First-principles data

## trigonal CaGaGeH [P3m1], +2% biaxial strain in the (0001) plane
DFT (r2SCAN) results
harmonic mean of the directional hole effective masses: 0.224 m_0
strain energy per atom: 7.289 meV/atom
average in-plane stress (σxx + σyy)/2 (tensile > 0): 3.374 GPa

## LiAgFeTe2 [C2/m]
PET-OMat-S (machine-learned potential) results
remark: not the ground state
K0: 36 GPa

## monoclinic HfZr2CN2 [C2/m], +1% biaxial strain in the (001) plane, other dimensions held
PET-OMat-S (machine-learned potential) results
strain energy per atom: 4.143 meV/atom
average in-plane stress (σxx + σyy)/2 (tensile > 0): 5.327 GPa

## rhombohedral Fe2Co4InAl [R-3m], +3.6% biaxial strain in the (0001) plane
DFT (PBEsol) results
relative change in the (0001) interplanar spacing: -2.080 %

## monoclinic Mg2ZnO3 [C2/m]
DFT (PBEsol) results
me*: 0.29 m_0

## hexagonal WS2 [P6_3/mmc], +3.6% biaxial strain in the (0001) plane
DFT (LDA) results
volume: 18.1 Å^3/atom
observed: unstrained WS2 (P63/mmc): volume = 17.68 Å³/atom (diffraction)

## monoclinic Ag2CuO3 [C2/c], +3% uniaxial strain along [100]
DFT (PBEsol) results
first-shell Cu bond distance (max.): 1.912 Å
mean transverse normal strain: -1.538 %

## rhombohedral AgFe2Co3O8 [R3m]
DFT (r2SCAN) results
magnetic moment: 0.00 μB per atom

## tetragonal LiLuO2 [I4_1/amd]
DFT (PBEsol) results
low-frequency dielectric constant: 18.8

## Al2AsSb [R3m], +2% biaxial strain in the (11-20) plane, other dimensions held
PET-OMAD-S (machine-learned potential) results
remark: without LO-TO splitting
highest Γ-point phonon frequency: 330 cm⁻¹

## monoclinic Cu2InGaO4 [C2/m]
DFT (PBEsol) results
me*: 0.46 m_0

## α-quartz SiO2 [P3221], -2% biaxial strain in the (0001) plane
DFT (PBEsol) results
calculated smallest direct gap: 6.052 eV
observed: unstrained SiO2 (P42/mnm): optical gap = 8.75 eV (single crystal, 290 K, optical absorption threshold)

## cubic Zr3VC4 [Pm-3m]
PET-OMat-S (machine-learned potential) results
volume: 12.1 Å^3/atom

## monoclinic MgTiO3 [C2/m]
DFT (PBEsol) results
harmonic mean of the directional hole effective masses: 2.151 m_0
G_VRH: 67.77 GPa
Hill-averaged Young's modulus: 177.8 GPa
isotropic Poisson ratio (VRH): 0.312
longitudinal sound speed in the polycrystalline material: 8.040 km s⁻¹
observed: MgTiO3 (ilmenite structure, R-3): longitudinal speed of sound = 8.38 km/s (polycrystal)

## TaWCN [R3m]
DFT (PBE) results
volume: 10.9 Å^3/atom

## rhombohedral Ti2RuFeO6 [R3]
DFT (PBE) results
magnetic moment: 0.40 μB per atom

## orthorhombic Ba3Ti2SnO9 [Cmmm], at 10 GPa
DFT (r2SCAN) results
first-shell Ba bond distance (max.): 2.849 Å
change in cell volume: -5.035 %

## Hf4CN2 [Cmme]
PET-OMat-S (machine-learned potential) results
volume: 13.6 Å^3/atom

## cubic TiTa2 [Fd-3m], on the lattice of HfTa2
DFT (PBEsol) results
calculated energy band gap: 0.00 eV

## HfTaNbC3 [P3m1]
DFT (PBEsol) results
volume: 11.4 Å^3/atom

## SnSeS, sheet, +1.5% biaxial strain in its plane
r²SCAN+D3(BJ)-ATM results
ionization energy: 6.61 eV

## 1T-HfS2, +1% uniaxial strain along [1-100]
PBE+D3(BJ) results
remark: without LO-TO splitting
highest Γ-point phonon frequency: 331 cm⁻¹
observed: unstrained HfS2 (1T, P-3m1): highest zone-centre phonon = 337.4 cm⁻¹ (single crystal, 300 K, Raman scattering)

## tetragonal Sr2ZrSnO6 [P4/mbm]
HSE03 results
remark: doubtful: it includes the strain energy of another functional's geometry
energy relative to the ordered I4/m structure: 9.448 meV/atom

## monoclinic Hf2ZrGeO8 [P2]
DFT (PBEsol) results
remark: doubtful
harmonic mean of the directional hole effective masses: 4.405 m_0